Computed values

With BEEF-vdW, we obtain for AlAsMgSe in R3m, No. 160 a calculated E_g^dir of 1.748 eV.
With HSE06, we obtain for PtGe6S2Se5 in C2/m a calculated E_g^dir of 0.383 eV.
With HSE06@PBE, we obtain for a nanosheet of GaInSSe (in-plane strain: +1.5%, biaxial) a calculated E_g^dir of 2.874 eV.
With DD-r2SCANH, we obtain for La2O4Pb in Cmcm, No. 63 a calculated E_g^dir of 4.579 eV.
With HSEsol, we obtain for Hf2KLaO6 in Amm2, No. 38 a calculated E_g^dir of 5.296 eV.
With HSE06, we obtain for Mg8SSe7 in P3m1, No. 156 a calculated E_g^dir of 3.718 eV and a direction-averaged hole mass m_h (harmonic mean) of 0.740 m0.
With GW (G0W0 from r2SCAN), we obtain for AlBGaSb3 in Cm, No. 8 a calculated E_g^dir of 1.072 eV.
With HSE06+D3, we obtain for C26H8Br2F14N2O4 in P-1 (at 0.5 GPa) a calculated E_g^dir of 2.538 eV.
Calculations on Hg3Se4Te2Zn3 in P3m1, No. 156 with r2SCAN (remark: doubtful: the gap is so narrow that the bands may be crossed or inverted) yield a calculated E_g^dir of 0.058 eV.
With rVV10, we obtain for C5H4N2O3Te2 in P-1, No. 2 (remark: doubtful: the cell isn't fully relaxed) a calculated E_g^dir of 1.708 eV.
Calculations on R-Nb2O5 with HSE06 yield a calculated E_g^dir of 4.509 eV and a direction-averaged hole mass m_h (harmonic mean) of 1.874 m0. In experiments on Nb2O5 (orthorhombic, Pbam), the band gap is 3.5 eV.
Calculations on C24H18N6 in P-1 (+1.2% biaxial strain in the (010) plane) with rVV10 (remark: doubtful: the gap is so narrow that the bands may be crossed or inverted) yield a calculated E_g^dir of 0.163 eV.
With rev-vdW-DF2, we obtain for Mo3Se12W in Cm, No. 8 (remark: doubtful: the gap is so narrow that the bands may be crossed or inverted) a calculated E_g^dir of 0.156 eV.
Calculations on C8H26Al2N4 in P-1, No. 2 ((001) biaxial strain, ε = +1%) with HSE06+D3 yield a calculated E_g^dir of 5.132 eV.
With HSE06, we obtain for InLi2SScSe3 in P1, No. 1 (at the lattice parameters of Li2InAlSSe3) a calculated E_g^dir of 3.735 eV.
Calculations on CdNaPS4 in I-4, No. 82 with evGW0@r2SCAN yield a calculated E_g^dir of 5.298 eV.
Calculations on Ba2BiO9Pb2Sc in Cmmm, No. 65 with LDA yield a calculated E_g^dir of 1.073 eV.
Calculations on MgSTe4Zn4 in I-4m2, No. 119 with PBEsol yield a calculated E_g^dir of 1.254 eV.
With RS-DDH, we obtain for wurtzite InP in P63mc (+1.5% shear strain between [0001] and [1-100]) a calculated E_g^dir of 1.202 eV. Experimentally, InP (P63mc) has a band gap of 1.42 eV (nanostructure, 300 K, photoluminescence).
With r2SCAN, we obtain for Ba2WO5 in Pnma a calculated E_g^dir of 3.271 eV. Experimentally, it has a band gap of 3.9 eV (powder, UV-vis diffuse reflectance).
Calculations on CsFeH6MgRb in P3m1, No. 156 with HSE06 yield a calculated E_g^dir of 3.648 eV, a Hill shear modulus of 13.65 GPa, a VRH Young's modulus of 34.08 GPa, a single-crystal elastic constant C11 of 37.17 GPa, a single-crystal elastic constant C12 of 14.56 GPa and a single-crystal elastic constant C13 of -0.02 GPa.
Calculations on C9H7As3 in P-1, No. 2 with LDA yield a calculated E_g^dir of 0.838 eV.
With r2SCAN, we obtain for B4Ca2GaIn3O14 in R3, No. 146 a calculated E_g^dir of 3.292 eV.
With GW (G0W0 from PBE), we obtain for CdF6Pb in R-3, No. 148 (P = 6 GPa) a calculated E_g^dir of 5.046 eV.